Simulation summary

* orthorhombic LiLaVAs2 (space group Pmmm), AFM stacking of FM (001) layers: GGA-PBEsol mean atomic volume 19.0 Å³ per atom
* cubic SnGe (space group F-43m), at a pressure of 4 GPa: GFN1-xTB (tight binding) mean atomic volume 26.8 Å³ per atom
* monoclinic Hf3S4Se2 (space group Cm): SevenNet-0+D3(BJ) (machine-learned potential) mean atomic volume 22.2 Å³ per atom
* cubic Ti (titanium) (space group Im-3m): LDA mean atomic volume 15.9 Å³ per atom; vs measured: volume = 17.68 Å³/atom (298 K, diffraction)
* MgCd2ZnS4 (space group Pm), -1.2% biaxial strain in the (001) plane: LDA mean atomic volume 21.8 Å³ per atom
* ZrPt2Si3 (space group Pmc21): LDA mean atomic volume 15.8 Å³ per atom
* trigonal InAl2Sb2As (space group P3m1): PET-OMat-S (machine-learned potential) mean atomic volume 30.0 Å³ per atom
* ZrFeSi2 (space group Immm): GGA-PBE mean atomic volume 14.3 Å³ per atom
* rhombohedral Ga8P7As (space group R3): optB88-vdW mean atomic volume 19.9 Å³ per atom
* orthorhombic Ag6SnSb (space group Pmm2), +2% (001) biaxial strain: GGA-PBE mean atomic volume 20.3 Å³ per atom
* cubic CdHg3Te4 (space group P-43m): GGA-PBEsol mean atomic volume 34.5 Å³ per atom
* YInAlN3 (space group P3m1): PET-OMat-S (machine-learned potential) mean atomic volume 12.1 Å³ per atom
* tetragonal Ni3CuAl4 (space group P4/mmm), +3% strain applied along the [001] axis: EAM (force field) mean atomic volume 13.5 Å³ per atom
* orthorhombic In2TeS (space group Fmmm), -0.8% (001) biaxial strain: GGA-PBEsol mean atomic volume 27.5 Å³ per atom
* rhombohedral CdMnO2 (space group R-3m), -1.2% (0001) biaxial strain: GGA-PBE mean atomic volume 12.2 Å³ per atom
* orthorhombic WTiO4 (space group Cmmm), +1.5% strain applied along the [001] axis: PET-OMAD-S (machine-learned potential) mean atomic volume 10.8 Å³ per atom
* rhombohedral Bi4Se3 (space group R-3m): PET-OMAD-S (machine-learned potential) mean atomic volume 29.6 Å³ per atom; vs measured: volume = 30.08 Å³/atom (diffraction)
* orthorhombic CsPbI2Br (space group Pmmm), optimization started from an orthorhombic Pmmm cell: MACE-MPA-0 (machine-learned potential) mean atomic volume 47.4 Å³ per atom; vs measured: CsPbI2Br (P21/m): volume = 48.16 Å³/atom (295 K, diffraction)
* tetragonal Sr2ZrRuO6 (space group I4/m), +3.6% (001) biaxial strain: GGA-PBEsol mean atomic volume 13.5 Å³ per atom
* orthorhombic Nb3CrN4 (space group Imm2), at a pressure of 3 GPa: PET-MAD-S 1.6 (machine-learned potential) mean atomic volume 10.1 Å³ per atom
* trigonal AuSbSe2 (space group P3m1): GGA-PBE mean atomic volume 30.5 Å³ per atom
* trigonal BiSbSe2 (space group P3m1): PBE+D3(BJ) mean atomic volume 28.0 Å³ per atom
* tetragonal PbSrTi2O6 (space group P4/mmm), at a pressure of 10 GPa: revPBE mean atomic volume 11.9 Å³ per atom
* trigonal MgCdSSe (space group P3m1): MACE-MPA-0 (machine-learned potential) mean atomic volume 26.7 Å³ per atom
* trigonal WMo5N6 (space group P-3m1): GGA-PBE mean atomic volume 10.1 Å³ per atom
* B2 LaMg (space group Pm-3m): revPBE mean atomic volume 31.9 Å³ per atom; vs measured: volume = 31.29 Å³/atom (diffraction)
* orthorhombic HgGa2S4 (mercury gallium sulfide) (space group Ama2), +1.2% (001) biaxial strain: PET-OMAD-S (machine-learned potential) mean atomic volume 22.6 Å³ per atom; vs measured: unstrained HgGa2S4 (I-4): volume = 22.21 Å³/atom (diffraction)
* trigonal Au9Ag2CuIn3 (space group P3m1): GGA-PBE mean atomic volume 20.9 Å³ per atom
* orthorhombic Cd2SSe (space group Pmn21): revPBE mean atomic volume 28.9 Å³ per atom
* monoclinic Tl2BiSbTe4 (space group C2/m): PET-OMat-S (machine-learned potential) mean atomic volume 35.9 Å³ per atom
* tetragonal GeSb2Se4 (space group I-4m2): LDA mean atomic volume 25.0 Å³ per atom
* MnSnTa2O8 (space group C2/m), spins alternating (010) planes: GGA-PBEsol mean atomic volume 14.4 Å³ per atom